Calculated properties

Ni8Mg3Dy (No. 160) / r2SCAN / mean atomic volume: 13.3 Å³ per atom
Li7I8 (No. 5) / r²SCAN+D4 / mean atomic volume: 33.4 Å³ per atom
AlFe2 (No. 164) / revTPSS / mean atomic volume: 11.9 Å³ per atom
Al4Zn (No. 87) / r2SCAN / mean atomic volume: 15.7 Å³ per atom
ZnCo3Si2 (No. 123) / r2SCAN / mean atomic volume: 10.8 Å³ per atom
CaC2 (No. 194) / HSE06+D3 / mean atomic volume: 18.7 Å³ per atom; vs lab value: CaC2 (P-1): volume 16.32 Å³/atom (diffraction)
Al3Ga2La3O12 (No. 142) / r2SCAN / mean atomic volume: 12.2 Å³ per atom
YSbO4 (I41/a) / r2SCAN / mean atomic volume: 12.6 Å³ per atom
VMnTb2O8 (No. 119) / r²SCAN+rVV10 / mean atomic volume: 13.2 Å³ per atom
Ta6YO12 (No. 44) / r2SCAN / mean atomic volume: 12.3 Å³ per atom
SiP6SeCl2 (P21/c) / r²SCAN+rVV10 / mean atomic volume: 23.7 Å³ per atom
GaCs6Sb3 (No. 11) / HSE06+D3 / mean atomic volume: 41.1 Å³ per atom; vs lab value: volume 44.01 Å³/atom (diffraction)
Sc2ThO4 (Cmcm) / r2SCAN / mean atomic volume: 12.6 Å³ per atom
BeGeP2 (No. 33) / r2SCAN / mean atomic volume: 17.5 Å³ per atom
Ta2CrCo20B6 (Fm-3m) / r2SCAN / mean atomic volume: 9.8 Å³ per atom
CuTe2 (P-3m1) / r²SCAN+rVV10 / mean atomic volume: 23.2 Å³ per atom
TlGaAl2As4 (P-421m) / r²SCAN+rVV10 / mean atomic volume: 24.4 Å³ per atom
TiTa2O6 (P42/mnm) / r²SCAN+U / mean atomic volume: 11.8 Å³ per atom
Zn12LaLi (No. 226) / r2SCAN / mean atomic volume: 15.3 Å³ per atom
Au2BaGe2 (No. 139) / r2SCAN / mean atomic volume: 22.9 Å³ per atom
AlZnNOF6 (No. 74) / r²SCAN+rVV10 / mean atomic volume: 12.1 Å³ per atom
CdS (No. 194) / r²SCAN+D4 / mean atomic volume: 23.9 Å³ per atom; vs lab value: CdS (F-43m): volume 24.81 Å³/atom (diffraction)
Sn16O31 (No. 42) / r2SCAN / mean atomic volume: 12.3 Å³ per atom
Ca8Cr3IrV4O24 (P-1) / r²SCAN+U / mean atomic volume: 10.7 Å³ per atom
YSiHBrF3 (Pm) / r2SCAN / mean atomic volume: 17.6 Å³ per atom
HgCdSnS4 (I-4) / r²SCAN+rVV10 / mean atomic volume: 25.0 Å³ per atom
SnZn4S6 (No. 21) / HSEsol / mean atomic volume: 20.9 Å³ per atom
Sc2PS (No. 166) / PBEsol / mean atomic volume: 17.6 Å³ per atom
Sn3PtSe4S4 (No. 164) / r²SCAN+rVV10 / mean atomic volume: 23.4 Å³ per atom
Ga2TeSeCl2 (No. 4) / r2SCAN / mean atomic volume: 28.4 Å³ per atom
alpha-V2Pb3O8 (No. 5) / r²SCAN+U / mean atomic volume: 15.3 Å³ per atom; vs lab value: V2Pb3O8 (R-3m): volume 16.27 Å³/atom (diffraction)
ScSe2 (No. 12) / r²SCAN0 / mean atomic volume: 24.3 Å³ per atom